First-principles data

When rhombohedral Cd1 Hg6 Te7 (R3m) is calculated with r2SCAN meta-GGA (remark: without LO-TO splitting), the top zone-centre optical mode is 147 1/cm. We ran PET-OMAD-S (machine-learned potential) on tetragonal Au1 Sn3 Sr1 (I4mm) (remark: without LO-TO splitting) and found that its top zone-centre optical mode is 171 1/cm. When tetragonal F1 Na1 (I4/mmm) is calculated with vdW-DF2 (remark: doubtful: the pseudopotential, basis or grid may have caused an error; without LO-TO splitting), the top zone-centre optical mode is 303 1/cm. Experimentally, F1 Na1 (Fm-3m) has a highest zone-centre phonon of 250.5 cm⁻¹. We ran r2SCAN+D3(BJ)-ATM on monoclinic Ba2 Nb1 O6 Sb1 (C2/m) (remark: without LO-TO splitting) and found that its top zone-centre optical mode is 738 1/cm. When cubic Al1 Cs2 F6 Na1 (Fm3̄m) is calculated with GAM (remark: without LO-TO splitting), the top zone-centre optical mode is 488 1/cm. When trigonal Br6 Ir1 Li1 Rb2 (P3̄m1) is calculated with PET-OMat-S (machine-learned potential) (remark: without LO-TO splitting), the top zone-centre optical mode is 247 1/cm. When D022 TaNi3 (I4/mmm) (-2.4% biaxial strain in the (001) plane) is calculated with HSE06 hybrid DFT (remark: without LO-TO splitting), the top zone-centre optical mode is 284 1/cm. We ran r2SCAN meta-GGA on monoclinic Hg1 Pb1 S2 (Cm) (remark: without LO-TO splitting) and found that its top zone-centre optical mode is 286 1/cm.